Computed values

Task: estimate the PBEsol result for Mo2RhCo (P4/mmm).
Answer: compression modulus 289 GPa

Q: What does HSE06 give for PbHg4SSe4 (R3m)?
A: The computed electronic band gap is 0.00 eV.

Task: estimate the MACE-MPA-0 (machine-learned potential) result for Cr2Co2C (R-3m, rhombohedral).
Answer: lowest optical-branch frequency at the BZ center (negative for an imaginary mode) 87.72 cm^-1

Q: What does PBEsol give for Ta2WSi3C6 (P3m1, trigonal)?
A: The average volume per atom is 11.9 Å3/atom.

Task: estimate the HSE06+D3(BJ) result for ZrO3 (Cmcm, orthorhombic) (at a pressure of 4.5 GPa).
Answer: computed minimum direct band gap 5.031 eV

Q: What does PBEsol give for B2 USb?
A: The magnetic moment per atom is 1.39 μ_B/atom.

Task: estimate the PET-OMAD-S (machine-learned potential) result for CoPdN3 (R3c).
Answer: lowest optical-branch frequency at the BZ center (negative for an imaginary mode) 197.0 cm^-1

Q: What does evGW0@r2SCAN give for Ga2Se2Te (I41md, tetragonal) (ε_biax = +1.5% in the (001) plane)?
A: The computed electronic band gap is 3.20 eV.

Q: What does PBEsol give for MnCo2Al2Ga2 (F222)?
A: The density ρ is 6.727 g/cm^3, the average nearest-neighbor distance is 2.422 angstrom, the a-axis length is 7.957 angstrom, the length of lattice vector b is 7.966 angstrom and the lattice parameter c is 11.41 angstrom.

Task: estimate the r2SCAN result for RaSb2O6 (P-31m, trigonal) (remark: doubtful).
Answer: hole eff. mass (directional harmonic avg.) 1.940 m_e

Task: estimate the PBEsol result for PbSrTi2O6 (P4/mmm, tetragonal) (at a pressure of 2 GPa) (remark: doubtful).
Answer: me* 0.60 m_e

When unstrained CrB2 (hexagonal C32 (AlB2-type), P6/mmm) is measured, the ordered moment is 0.5 μB (single crystal, for Cr, neutron scattering).
Task: estimate the PBEsol result for AlB2-type CrB2 (P6/mmm) (+1.5% biaxial strain in the (0001) plane).
Answer: average DOS within approximately ±0.2 eV of the Fermi level 0.849 states/eV per atom, mean Fermi velocity ⟨vF⟩ 2.770 10⁵ m/s, max. atomic spin moment ms 0.333 μB and strain energy per atom 3.123 meV/atom

Q: What does r2SCAN+D3(BJ) give for SnS2O6 (P-3m1, trigonal) (remark: doubtful: two programs disagree under rev-vdW-DF2)?
A: The lattice parameter c is 5.495 angstrom.

Task: estimate the SevenNet-l3i5 (machine-learned potential) result for Hf6NiAs2 (P-62m, hexagonal).
Answer: heat of formation -0.68 eV per atom

Q: What does HSE06 give for CrMn2Al5 (I4/mmm, tetragonal)?
A: The average DOS within approximately ±0.2 eV of the Fermi level is 0.254 states/eV per atom, the spin polarisation of the electronic states near the Fermi level is -29.03 % and the max. atomic spin moment ms is 3.741 μB.

Q: What does r2SCAN give for Ta3W3Mo2 (Immm, orthorhombic)?
A: The longest center-to-vertex distance in the Ta coordination polyhedron is 2.824 angstrom.